Simulation summary

1. cubic TiSrO3 [#221], +1% uniaxial strain parallel to [001]: GW (G₀W₀@PBE) calculated smallest valence-to-conduction band gap at the same k-point 3.555 eV [experiment: unstrained TiSrO3 (cubic perovskite, Pm-3m): smallest direct gap = 3.75 eV]
2. ordered Si0.5Sn0.5 [#186]: r²SCAN calculated smallest valence-to-conduction band gap at the same k-point 0.445 eV
3. cubic perovskite CdCsF3, +2% equibiaxial strain in (001): HSE06@PBE calculated bandgap 5.21 eV
4. Bi2RuFeO6 [R3]: PET-OMat-S (machine-learned potential) elastic modulus C44 36.44 GPa
5. cubic TaC: PET-OMat-S (machine-learned potential) volume 11.2 Å³ per atom [experiment: volume = 11.04 Å³/atom (diffraction)]
6. ordered Mg0.5Zn0.5O [#156]: PBE formation enthalpy -2.02 eV/atom
7. hafnium tin selenide HfSnSe4 [#115], under an applied pressure of 0.5 GPa: PET-OMat-S (machine-learned potential) volume 25.4 Å³ per atom
8. zinc indium telluride ZnIn2Te4 [#82]: PBEsol lowest optical phonon frequency at Γ (imaginary shown as negative) 49.34 cm-1
9. intermetallic Co2NiCu2 [#160], -1% equibiaxial strain in (0001): EAM (force field) volume 11.2 Å³ per atom
10. HfGe2TiO8 [#25]: optB88-vdW electron effective mass 0.39 m_e
11. K3Cl2Br [#164], +2% biaxial (0001) strain at constant perpendicular cell length: PBE mean nearest-neighbour (NN) spacing 3.345 angstrom, shortest Br–neighbor distance in the first coordination shell 3.442 angstrom, longest Br–neighbour distance in the first coordination sphere 3.453 angstrom
12. scandium gallium aluminum nitride ScGaAl2N4 [#6], +1.5% equibiaxial strain in (010): PBEsol (remark: doubtful) mh* (harmonic average over directions) 1.385 m_e
13. TaNb5C6 [Pmm2]: PET-OMAD-S (machine-learned potential) bulk elastic modulus 261 GPa
14. intermetallic TiTaNbRu3 [#38], -3.6% biaxial (010) strain at constant perpendicular cell length: r²SCAN mean nearest-neighbour (NN) spacing 2.594 angstrom, shortest Ti–neighbor distance in the first coordination shell 2.528 angstrom, longest Ti–neighbour distance in the first coordination sphere 2.658 angstrom
15. tantalum germanide TaGe [#194]: PBE lowest optical phonon frequency at Γ (imaginary shown as negative) 33.78 cm-1
16. Sn2GeSiO8 [#35]: r²SCAN bulk elastic modulus 235 GPa
17. NbOBrI, 2D slab: r²SCAN electron affinity (EA) 4.48 eV
18. AuGaSe2 [P3m1], at 2 GPa: PBE (remark: doubtful) mean Fermi velocity ⟨vF⟩ 2.967 10⁵ m/s
19. Ga4In2As5Sb [#156], +1% uniaxial strain parallel to [11-20]: r²SCAN strain energy per atom 0.687 meV atom⁻¹, uniaxial stress σ (positive in tension) 0.904 GPa
20. NbZr2CN2 [I4mm]: MACE-MPA-0 (machine-learned potential) volume 12.1 Å³ per atom
21. 15R-ZnS [#160]: r²SCAN formation enthalpy -1.00 eV/atom [experiment: ZnS (phase not stated): formation enthalpy = -205.6 kJ/mol (298 K)]
22. niobium oxide Nb2O5 [#55], +1.5% equibiaxial strain in (001): PBE longest Nb–neighbour distance in the first coordination sphere 2.127 angstrom, out-of-plane strain normal to (001) 0.567 %
23. intermetallic HfCu5 [#216], under an applied pressure of 10 GPa: PBE volume 12.7 Å³ per atom
24. beryllium cadmium zinc telluride Be3Cd2Zn2Te7 [#160]: MACE-MPA-0+D3(BJ) (machine-learned potential) formation enthalpy -0.27 eV/atom
25. wurtzite GaAs [#186]: MACE-MPA-0 (machine-learned potential) polycrystalline shear modulus in the Voigt-Reuss-Hill approximation 31.75 GPa, Hill-averaged Young's modulus 82.06 GPa, elastic modulus C11 110.7 GPa, elastic modulus C12 50.29 GPa, elastic modulus C13 32.55 GPa, elastic modulus C33 140.6 GPa [experiment: GaAs (F-43m): shear modulus = 46.6 GPa, Young's modulus = 124 GPa]
26. intermetallic Ag9In2Sn [#164]: LDA (VWN) calculated bandgap 0.00 eV
27. gray tin (Sn), -0.75% equibiaxial strain in (001): r²SCAN volume 35.1 Å³ per atom [experiment: unstrained Sn (Fd-3m): volume = 34.19 Å³/atom (diffraction)]
28. Ta [#229]: SCAN density of states N(E) averaged over approximately EF ± 0.2 eV 1.281 states/eV per atom, mean Fermi velocity ⟨vF⟩ 6.339 10⁵ m/s
29. lanthanum ruthenium silicide LaRu3Si2 [#191]: PBE+SOC density of states N(E) averaged over approximately EF ± 0.2 eV 0.926 states/eV per atom
30. ordered Sn0.1Si0.9 [#160]: GFN1-xTB (tight binding) volume 22.8 Å³ per atom
31. iron cobalt silicide FeCoSi4 [#166], +2.4% equibiaxial strain in (0001): PBEsol density of states N(E) averaged over approximately EF ± 0.2 eV 0.574 states/eV per atom, average in-plane normal stress (+ tensile, − compressive) 6.720 GPa
32. hafnium zirconium tantalum selenide HfZr2TaSe8 [#12], [001]–[010] shear strain: +2.4%: r2SCAN+D3(BJ) (remark: doubtful) density of states N(E) averaged over approximately EF ± 0.4 eV 0.251 states/eV per atom